* Ru4Ni5 (space group No. 139): DFT (r2SCAN) cell volume per atom 11.9 Å^3/atom
* Hf3TiC2S2 (space group No. 156): DFT-PBEsol cell volume per atom 14.0 Å^3/atom
* chalcopyrite-type ZnSnSb2: hybrid DFT (HSE06) cell volume per atom 31.7 Å^3/atom
* NbMoCr2N2 (space group No. 99), (001)-plane biaxial strain: -1.5%: SevenNet-l3i5 (machine-learned potential) cell volume per atom 11.0 Å^3/atom
* MgCu2SiSSe3 (space group No. 8), (001)-plane biaxial strain: +1.6%: DFT-PBEsol cell volume per atom 20.9 Å^3/atom
* FeNi6Cu (space group No. 123): hybrid DFT (HSE06) (remark: doubtful) cell volume per atom 11.2 Å^3/atom
* Cs2MoI3Br3 (space group No. 164), (0001)-plane biaxial strain: -2%: DFT (r2SCAN) cell volume per atom 38.2 Å^3/atom
* Rh3ReAs4 (space group Pm), +2% biaxial strain in the (001) plane: DFT (r2SCAN) cell volume per atom 16.0 Å^3/atom
* CuZrF6 (space group No. 14): DFT-PBEsol cell volume per atom 13.9 Å^3/atom
* Mn6NiBi2 (space group No. 189): HISS cell volume per atom 20.5 Å^3/atom
* ZnSe (space group P63mc): DFT (r2SCAN) cell volume per atom 22.7 Å^3/atom [experiment: ZnSe (F-43m): volume 22.76 Å³/atom (diffraction)]
* Co3PdNi4 (space group No. 12), (100)-plane biaxial strain: +1%: SevenNet-0 (machine-learned potential) cell volume per atom 11.5 Å^3/atom
* In2Ge2S7 (space group No. 12): DFT-PBEsol cell volume per atom 23.8 Å^3/atom
* Ba5Zn6 (space group No. 187): PET-OMat-S (machine-learned potential) cell volume per atom 32.1 Å^3/atom
* YCoIn5 (space group No. 123): DFT (r2SCAN) cell volume per atom 22.0 Å^3/atom
* Sr3BiO6 (space group No. 148), uniaxial strain ∥ [0001]: +0.5%: DFT (LDA) cell volume per atom 16.1 Å^3/atom
* Sr2AgHgBi2 (space group P3m1), -0.75% biaxial strain in the (0001) plane: DFT-PBEsol cell volume per atom 30.2 Å^3/atom
* MnBSn (space group P21/m): HISS cell volume per atom 12.7 Å^3/atom
* Ca3In2O6 (space group No. 139), at a pressure of 3 GPa: DFT-PBEsol cell volume per atom 14.1 Å^3/atom
* brannerite-type ZnV2O6 (space group C2/m): DFT-PBEsol cell volume per atom 10.9 Å^3/atom [experiment: ZnV2O6 (C2): volume 11.07 Å³/atom (diffraction)]
* Sn3Ge5Se8 (space group No. 8), Cm-ordered, unlike-pair fraction 75%: rev-vdW-DF2 cell volume per atom 25.0 Å^3/atom
* Zr2OsCo (space group No. 166), (110)-plane biaxial strain: -3%: hybrid DFT (HSE06) (remark: not the ground state) cell volume per atom 16.7 Å^3/atom
* InGaO3 (space group No. 36), (010)-plane biaxial strain: -1%: HSE06+D3 cell volume per atom 12.6 Å^3/atom [experiment: unstrained InGaO3 (P63/mmc): volume 11.42 Å³/atom (diffraction)]
* MgCdS2 (space group No. 156): hybrid DFT (HSE06) cell volume per atom 24.1 Å^3/atom
* BaB2O4 (space group No. 161), uniaxial strain ∥ [0001]: -2%: DFT-PBEsol cell volume per atom 13.4 Å^3/atom [experiment: unstrained BaB2O4 (R3c): volume 13.88 Å³/atom (223 K, diffraction)]
* C14 Nb2Co3Si: hybrid DFT (HSE06) cell volume per atom 12.4 Å^3/atom
* Pt2Si (space group No. 194): DFT-PBEsol cell volume per atom 14.6 Å^3/atom [experiment: Pt2Si (I4/mmm): volume 15.49 Å³/atom (diffraction)]
* Mg6SnSiNF (space group No. 216), uniaxial strain ∥ [111]: -0.8%: DFT (r2SCAN) cell volume per atom 16.3 Å^3/atom
* LaCO (space group No. 12): MACE-MPA-0 (machine-learned potential) cell volume per atom 17.5 Å^3/atom
* SnBiSe3 (space group No. 148), (0001)-plane biaxial strain: +1.6%: vdW-DF2 cell volume per atom 34.1 Å^3/atom
* Sc2In2Al3N7 (space group No. 8), uniaxial strain ∥ [010]: -0.8%: CHGNet 0.3.0+D3(BJ) (machine-learned potential) cell volume per atom 10.5 Å^3/atom
* Ga4Al2PSb5 (space group No. 156), uniaxial strain ∥ [1-100]: +1.5%: vdW-DF2 cell volume per atom 31.1 Å^3/atom